cubic zirconium(III) nitride [Fm-3m, No. 225], cell parameters taken from InN by DFT-r2SCAN => C$_{44}$ 122.9 GPa, polycrystalline Poisson's ratio ν (Hill average) 0.232, polycrystalline longitudinal elastic wave velocity v$_{l}$ 7.657 km/s, aggregate shear-wave velocity V$_{S}$ 4.526 km/s, Debye temperature (elastic) 641.3 K [observed: unstrained ZrN (Fm-3m): Poisson's ratio = 0.22 (sound velocity), Debye temperature = 515 K (calorimetric, heat capacity); unstrained ZrN (rock salt, Fm-3m): C44 = 138 GPa]
trigonal TaSn$_{2}$S$_{3}$Se$_{3}$ [P3m1, No. 156] by PBE+D3(BJ) => mean atomic volume 22.5 Å³ per atom